## Li<sub>4</sub>AgCl<sub>5</sub> in R3m, No. 160, fixed Li<sub>4</sub>AgBr<sub>5</sub> cell
TASK results
calculated bandgap: 4.38 eV

## ordered AgSe<sub>0.5</sub>S<sub>0.5</sub> in Cm, No. 8
HSE06 results
remark: doubtful: it relaxed to a cell whose proportions differ from the given one's by over 8%
calculated bandgap: 0.00 eV

## WAl in P4/nmm, on the lattice of WSi
sX-LDA results
calculated bandgap: 0.00 eV

## Cu2InGaSe2S2 in Fmm2, -1.5% uniaxial strain along [010]
r2SCAN results
calculated bandgap: 0.41 eV
measured: Cu2InGaSe2S2 (alloy, I-42d): band gap 1.56 eV (nanostructure, 295 K, optical absorption)

## SiC (silicon carbide) in P6<sub>3</sub>/mmc, No. 194
r2SCAN results
calculated bandgap: 0.00 eV
measured: SiC (6H, P63mc): band gap 2.9 eV (298 K)

## BaHgAsH in P4/nmm, No. 129
HSE06 results
remark: doubtful: it relaxed to a cell whose proportions differ from the given one's by over 8%
calculated bandgap: 0.00 eV

## ordered Zr<sub>0.5</sub>Hf<sub>0.5</sub>Ru in Fm-3m, No. 225, fixed ZrNbRu<sub>2</sub> cell
HISS results
calculated bandgap: 0.00 eV

## Ag<sub>2</sub>HgSnS<sub>3</sub>Se in Cm, No. 8
LDA results
calculated bandgap: 0.00 eV